| Crystal | Space group | Case | Functional | Result | experiment |
|---|---|---|---|---|---|
| FeVO4 (iron(III) vanadate) | P-42_1m | - | r2SCAN+U | magnetic moment per atom 0.00 μ_B/atom | - |
| lutetium iron cobalt carbide Lu2FeCoC2 | P4_2/mcm | - | DFT (r2SCAN) | magnetic moment per atom 0.00 μ_B/atom | - |
| NaSr2LaFe2Os2O12 | P4/mmm | - | r2SCAN+U | magnetic moment per atom 0.00 μ_B/atom | - |
| barium titanium oxide BaTi2O4 | Pmma | - | r2SCAN+U | volumetric mass density 4.81 g/cc | - |
| V3O4 | Fmmm | - | r2SCAN+U | E_form -2.31 eV atom⁻¹ | - |
| Zr5Se8 | Cm | - | r2SCAN+rVV10 | E_form -1.51 eV atom⁻¹ | - |
| intermetallic W3Ru3Cd | Cm | - | DFT (r2SCAN) | E_form 0.03 eV atom⁻¹ | - |
| Rb10MnGa3Al6O20(OH)4 | P1 | - | r2SCAN+rVV10 | average volume per atom 14.9 Å^3/atom | - |
| GdInO2 | P-3m1 | - | DFT (r2SCAN) | volumetric mass density 7.52 g/cc; ΔE vs. competing phases 87 meV/atom; E_coh 5.65 eV atom⁻¹; N(E_F) 0.11 per eV per atom | - |
| intermetallic ReIr2 | I4_1/amd | - | DFT (r2SCAN) | E_form -0.16 eV atom⁻¹ | - |
| scandium vanadium rhenium carbide ScV2Re3C4 | P6_3/mmc | - | DFT (r2SCAN) | average volume per atom 10.9 Å^3/atom | - |
| ordered Fe3Ge0.5Si0.5 | P4/mmm | - | DFT (r2SCAN) | maximum on-site magnetic moment 2.74 Bohr magnetons; net magnetization 1.78 T; Fermi-level spin polarization magnitude 49 %; energetic preference for ferromagnetism over the lowest-lying alternative ordering 98 meV per magnetic atom | - |
| α-GeSe | Pnma | - | optB86b-vdW | theoretical band gap 0.61 eV | band gap 1.0 eV (single crystal, optical absorption) |
| sodium strontium vanadium oxide NaSrVO4 | Cmcm | - | DFT (r2SCAN) | volumetric mass density 3.50 g/cc; ΔE vs. competing phases 28 meV/atom; E_coh 5.51 eV atom⁻¹ | - |
| GeTa2O7 | P2/c | - | r2SCAN+rVV10 | average volume per atom 12.3 Å^3/atom | - |
| barium zinc tungsten telluride BaZnW2Te6 | C2/m | - | DFT (r2SCAN) | average volume per atom 31.8 Å^3/atom | - |
| Ba6AuScHf2Ti2O18 | P3m1 | - | DFT (r2SCAN) | average volume per atom 14.2 Å^3/atom | - |
| manganese iron phosphide MnFe2P3 | Pnma | (101) facet | DFT (r2SCAN) | work function 5.04 eV | - |
| lutetium iridium oxide LuIrO4 | Pnnm | - | hybrid DFT (HSE06) | theoretical band gap 1.98 eV | - |
| ThMnZnSi | Cmcm | - | DFT (r2SCAN) | volumetric mass density 8.20 g/cc; E_coh 4.36 eV atom⁻¹; N(E_F) 0.522 per eV per atom | - |
| scandium indium oxide ScInO3 | R-3 | - | DFT (r2SCAN) | volumetric mass density 5.65 g/cc; E_coh 5.81 eV atom⁻¹ | - |
| Mg3Sb2As4 | C2/c | - | r2SCAN+rVV10 | theoretical min. direct gap 0.26 eV | - |
| manganese hafnium nitride MnHfN2 | P6_3mc | - | DFT (r2SCAN) | maximum on-site magnetic moment 3.64 Bohr magnetons; net magnetization 0.00 T; energetic preference for ferromagnetism over the lowest-lying alternative ordering -314 meV per magnetic atom | - |
| spinel CuIn5S8 | - | - | r2SCAN+rVV10 | bulk elastic modulus 80 GPa | - |
| Ni3AgAs3 | P3m1 | - | r2SCAN+rVV10 | theoretical band gap 0.00 eV | - |
| strontium lanthanum scandium oxide Sr2LaScO5 | P2_12_12_1 | - | DFT (r2SCAN) | average volume per atom 15.6 Å^3/atom | - |
| intermetallic Lu2Ni9Al | Cmmm | - | DFT (r2SCAN) | shear modulus G 79 GPa; tensile modulus 204 GPa | - |
| In2GaAlAs4 | I-4 | - | DFT (r2SCAN) | average volume per atom 25.4 Å^3/atom | - |
| intermetallic MnNi3Al4 | R-3m | (0001) facet | DFT (r2SCAN) | specific surface energy 1.54 J m⁻² | - |
| KP3I4 | P2_1/c | - | r2SCAN+rVV10 | average volume per atom 36.1 Å^3/atom | - |
| Al3SbO6 | P21/m | - | r2SCAN+rVV10 | E_form -2.82 eV atom⁻¹ | - |
| lithium niobium oxide Li5Nb6O18 | P1 | - | DFT (r2SCAN) | E(lowest collinear) − E(spin spiral) 0.0 meV per magnetic atom; fraction of the spin-twist energy cost canceled by competing exchange interactions 15 %; angle away from parallel or antiparallel alignment for the spiral's nearest rotating spins 0.00 deg; turn angle per unit length of the magnetic spiral 0 ° per nm | - |